DFT results

r2SCAN run on Be2HgZnSeTe3 [Pmm2] finished: bulk modulus = 55 GPa
PBEsol run on CaBiS2Cl [#12] finished: bulk modulus = 33 GPa
WC run on AlGaSeSTe [Cc] finished: bulk modulus = 25 GPa
PBEsol run on Hf4MoPd [#123] finished: bulk modulus = 144 GPa
PET-MAD-S 1.6 (machine-learned potential) run on MgTiOs2 [#65] finished: bulk modulus = 160 GPa
EAM (force field) run on Au5Cu4 [#139] finished: bulk modulus = 142 GPa
PBEsol run on Cu3AgO4 [Fmmm] finished: bulk modulus = 151 GPa
MACE-MPA-0 (machine-learned potential) run on Ca3Bi3As2PS3 [#8] finished: bulk modulus = 49 GPa
PBEsol run on Zr4IrPt [P4/mcc] finished: bulk modulus = 151 GPa
EAM (force field) run on Co5Ni2 [#12] finished: bulk modulus = 220 GPa
PBEsol run on Al2PAs [R-3m] finished: bulk modulus = 98 GPa
SevenNet-l3i5 (machine-learned potential) run on Ag5In2Sn2 [#2] (remark: doubtful: it relaxed to a cell whose proportions differ from the given one's by over 8%) finished: bulk modulus = 57 GPa
PBEsol run on HgZn3Se2Te2 [#160] finished: bulk modulus = 52 GPa
PBEsol run on Mg2CdHgTe2Se2 [#1] finished: bulk modulus = 43 GPa
PBEsol run on Mg11YCu [#12] finished: bulk modulus = 43 GPa
HSE06 run on AgAlTe2 [#115] finished: bulk modulus = 46 GPa
PBEsol run on W3Mo5 [Pmm2] finished: bulk modulus = 296 GPa
SevenNet-l3i5 (machine-learned potential) run on Y3Zn2Ga [#12] finished: bulk modulus = 63 GPa
PBEsol run on MgCu2SiS4 [#121] finished: bulk modulus = 84 GPa
Hartree-Fock run on AlSiO3 [#162] finished: bulk modulus = 188 GPa
PBEsol run on YFeF6 [Fm-3m] finished: bulk modulus = 90 GPa
WC run on ordered Cs0.8K0.2Au [#123] finished: bulk modulus = 17 GPa
SevenNet-0 (machine-learned potential) run on orthorhombic perovskite ScAlO3 finished: bulk modulus = 203 GPa; vs experiment: bulk modulus = 218 GPa (isothermal equation of state from diffraction to 5.2 GPa)
Stillinger-Weber (force field) run on Zn5SSe3Te [#160] finished: bulk modulus = 81 GPa